First-principles data

* Ge3Bi2Te6 (space group R3m), at 2 GPa: HSE06 theoretical bandgap energy 0.00 eV [expt.: Ge3Bi2Te6 (R-3m) at ambient pressure: band gap 0.24 eV (0 K, intrinsic conductivity against temperature)]
* Sn4S5Se2Te (space group P3m1, #156), under uniaxial strain of -1.5% in the [11-20] direction: r2SCAN+D3(BJ) unit-cell parameter a 3.750 Å, unit cell dimension c 24.60 Å, density 5.155 g cm⁻³, mean nearest-neighbour distance 2.625 Å, shortest Sn–neighbor distance in the first coordination shell 2.580 Å, longest Sn–X distance (X = first-shell neighbor) 2.886 Å
* MoWSeTe3 (space group P3m1, #156): rev-vdW-DF2 theoretical Eg^dir 0.464 eV
* AlOs3 (space group Fm-3m, #225): optB88-vdW density of electronic states g(E) within roughly 0.2 eV on either side of the Fermi level 1.048 states/eV per atom, avg. Fermi velocity vF 2.552 10⁵ m/s